Calculated properties

β-O7Si2Y2 (C2/m), +1% (001) biaxial strain by r2SCAN meta-GGA -> computed band gap 5.3 eV
tetragonal AsCl5Rb2 (I4mm) by HSE06 hybrid DFT -> computed band gap 4.1 eV
bromellite (BeO), [1-100] axis strained uniaxially by +1% by SG4 -> computed band gap 7.4 eV; vs measured: unstrained BeO (P63mc): band gap = 10.6 eV
tetragonal InLiS2 (I4/mcm) by HSE06 hybrid DFT -> computed band gap 2.8 eV; vs measured: InLiS2 (Pna21): band gap = 3.57 eV (298 K)
hexagonal B2Hf4InP (P-6m2), constrained to the Nb4InB2P lattice by BEEF-vdW -> computed band gap 0.0 eV
MgScNS (P4/mmm) by HSE06 hybrid DFT -> computed band gap 1.6 eV
tetragonal Ge3Ru2 (P-4c2), at a pressure of 3 GPa by DFT (PBEsol) -> computed band gap 0.3 eV; vs measured: Ge3Ru2 (tetragonal (high-temperature), P-4c2) at ambient pressure: band gap = 0.34 eV (high-temperature phase, from resistivity, resistivity vs temperature)
Pb2ScNbO6 (Fm-3m), on the lattice of Pb2AlNbO6 by HISS -> computed band gap 4.2 eV; vs measured: unstrained Pb2ScNbO6 (alloy, Pm-3m): band gap = 3.2 eV (optical absorption edge)
rhombohedral BaLuTe2 (R-3m) by HSE06 hybrid DFT -> computed band gap 0.0 eV
YbPdAg4 (F-43m), on the lattice of YbPdCu4 by HSE06 hybrid DFT -> computed band gap 0.0 eV
Na3As-type Li3P, at a pressure of 12 GPa by r2SCAN meta-GGA -> computed band gap 0.7 eV
hexagonal BGaTi (P-6m2), +1% (0001) biaxial strain by OFR2 -> computed band gap 0.0 eV
orthorhombic ordered Al0.5In0.25Ga0.25As0.25Sb0.75 (Amm2), constrained to the Al2InGaPSb3 lattice by HISS+SOC -> computed band gap 0.2 eV
rhombohedral N4Si2Zr (R3m) by HSEsol -> computed band gap 3.1 eV
TaNb3Mo4 (Pmmm), +1.6% uniaxial strain along [010], other dimensions held by r2SCAN meta-GGA -> computed band gap 0.0 eV
monoclinic FN3Sr (P2_1/m) by DFT (PBEsol) -> computed band gap 4.4 eV
cubic O3Sr4 (P-43m) by GW (G0W0 from PBE) -> computed band gap 0.7 eV
1T-CrTe2 (P-3m1) by HISS -> computed band gap 0.0 eV
rhombohedral ordered Ga0.4Al0.6P (R3m), at a pressure of 2 GPa by HSE06 hybrid DFT -> computed band gap 2.1 eV
trigonal Ca2Ni3 (P-3m1), constrained to the Sr2Ni3 lattice by MS2 -> computed band gap 0.0 eV
rhombohedral ordered Sc0.625Ga0.375N (R-3m) by HSE06 hybrid DFT -> computed band gap 2.0 eV
trigonal GaIn2Na3O6 (P-31m), [0001] axis strained uniaxially by -2% by HSE06 hybrid DFT -> computed band gap 3.9 eV
tetragonal CdH5Rb3 (I4/mcm), +0.8% (001) biaxial strain by revM06 -> computed band gap 5.7 eV
tetragonal CoGaNi2 (P4/mmm), -3% uniaxial deformation along [001], cell otherwise fixed by PBEsol+DMFT -> computed band gap 0.0 eV